We ran DFT-LDA on cubic Pb [Fm-3m] (at 3 GPa) and found that its calculated band gap is 0.0 eV. When Pb (Fm-3m) at ambient pressure is measured, the band gap is 0 eV (a metal, no gap).
We ran DFT-LDA on orthorhombic In3Sb [Pmm2] (-3.6% biaxial strain in the (100) plane, other dimensions held) and found that its calculated band gap is 0.0 eV.
We ran GGA-PBEsol on h-BN [P6_3/mmc] and found that its calculated band gap is 3.4 eV. As measured, it has a band gap of 5.96 eV (hexagonal, indirect).
When tetragonal BaF6Rb2Zn [P4/mmm] is calculated with HSE06@PBE, the calculated band gap is 5.9 eV.